Calculated properties

| Crystal | Symmetry | System | experimental value | Functional | Result |
|---|---|---|---|---|---|
| NbScPb₂O₆ | Amm2 | - | NbScPb2O6 (alloy, Pm-3m): band gap 3.2 eV (optical absorption edge) | AM05 | theoretical smallest direct gap 2.779 eV |
| Ruddlesden-Popper ZrSr₂O₄ | - | - | - | MS2 | theoretical VBM–CBM gap 3.50 eV |
| anti-Ruddlesden-Popper Sr₄P₂O | I4/mmm | - | - | SevenNet-0 (machine-learned potential) | B0 50 GPa |
| NbScO₄ | P4̄m2 | at a pressure of 12 GPa | NbScO4 (monoclinic wolframite-type, P2/c) at ambient pressure: band gap 4.8 eV (powder, UV-vis diffuse reflectance) | DFT (PBEsol) | theoretical VBM–CBM gap 1.80 eV |